Calculations on ordered Na₀.₈Li₀.₂F in Immm with HSE06 yield a calculated smallest valence-to-conduction band separation at the same k-point of 8.87 eV. Calculations on NOCl3 in P21/m with r2SCAN+D4 yield a calculated band gap of 1.82 eV. With r2SCAN, we obtain for NiSeS in P2/m a maximum magnetic moment on an individual atom of 1.26 μ_B, a saturation magnetization of 0.00 T, an abs(P(E_F)) of 0.0 % and an E(lowest non-FM order) − E(FM) of -126 meV per magnetic atom. Calculations on YPd2Sb in Fm-3m with r2SCAN+rVV10 yield a calculated band gap of 0.00 eV. Calculations on Sn₇Zn₃ in P1̄ with r2SCAN yield a density of 5.92 g/cm^3, an E_compound − E_competing phases of 37 meV per atom, an atomization energy per atom of 2.69 eV per atom and a DOS(E_F) of 0.11 per eV per atom. With r2SCAN, we obtain for AgTi in P4/mmm a density of 7.57 g/cm^3, an E_compound − E_competing phases of 126 meV per atom, an atomization energy per atom of 3.71 eV per atom and a DOS(E_F) of 0.71 per eV per atom. Calculations on BiReO4 in Cmcm with PBE yield a formation enthalpy of -1.46 eV per atom. With r2SCAN, we obtain for Ba2Ni2O5 in I41/amd a density of 5.73 g/cm^3. With r2SCAN+rVV10 with independent particles and HSE06's gap, we obtain for ThCuRbTe₃ in Cmcm (gap: HSE06, wavelength: 589, thickness: 500) an ion-clamped dielectric constant within the independent-particle approximation (IPA) of 7.16. When AgCsCl2 (Cmcm) is measured, the optical gap is 4.17 eV (powder, UV-vis spectrum). Calculations on AgCsCl₂ in C2/c with DD-r2SCANH with spin-orbit coupling yield a calculated band gap of 5.80 eV. With PBEsol, we obtain for Bi₂Ni in C2/m a formation enthalpy of -0.07 eV per atom. Calculations on Mn₄NaO₈ in P4₂/m with HSE06 yield a calculated band gap of 2.49 eV. With r2SCAN, we obtain for Cd₂MnBa₂As₂O₂ in I4/mmm a maximum magnetic moment on an individual atom of 4.08 μ_B, a saturation magnetization of 0.00 T and an E(lowest non-FM order) − E(FM) of -37 meV per magnetic atom. With r2SCAN, we obtain for Pt₂IrCr in P4/mmm a maximum magnetic moment on an individual atom of 2.86 μ_B, a saturation magnetization of 0.51 T, an abs(P(E_F)) of 54 % and an E(lowest non-FM order) − E(FM) of 67 meV per magnetic atom. With r2SCAN+U+rVV10, we obtain for MnNi₂F₆ in P4₂/mnm a calculated band gap of 3.52 eV. With r2SCAN, we obtain for Cr₂GdSi₂C in P4/mmm a density of 6.49 g/cm^3, an atomization energy per atom of 5.10 eV per atom and a DOS(E_F) of 0.43 per eV per atom.